Computed values

* ordered YGa0.5Al0.5As2 in Cm, #8: HSE06@PBE calculated band gap 1.07 eV
* NaCuSc2Te4 in P4/mmm, #123: DFT-PBE calculated band gap 0.00 eV
* ordered Cd0.5Zn0.5C2N2S2 in I-4, #82, under biaxial strain of +2.4% in the (001) plane, other dimensions fixed: DFT-PBEsol calculated band gap 3.52 eV
* GaAlN2 in P3m1: DFT-HSE06 calculated band gap 4.23 eV
* TiNbSiGe in Pmmm, #47, uniaxially strained by +1% along [001]: DFT-PBEsol calculated band gap 0.00 eV
* Sb2O3 (diantimony trioxide) in Pccn, #56: B3LYP calculated band gap 3.42 eV; vs experiment: band gap 3.32 eV (powder, UV-Vis diffuse reflectance)
* ScBiO3 in Cc, #9: HSE03 calculated band gap 3.58 eV
* PdCuSn8 in C222, +2.4% uniaxial strain along [100]: DFT-PBE calculated band gap 0.00 eV
* PbZn5SeTe5 in P3m1, #156, in the CdZn5SeTe5 lattice: HSE06@PBE calculated band gap 1.00 eV
* SnCdO2 in Aem2, #39, in the SnGeO2 lattice: HSE06@PBE calculated band gap 1.31 eV
* ScGa3O6 in R3, #146: DFT-PBE calculated band gap 3.31 eV
* Li2H2SbCl in Pm, #6, P = 2.5 GPa: DFT-PBE calculated band gap 0.19 eV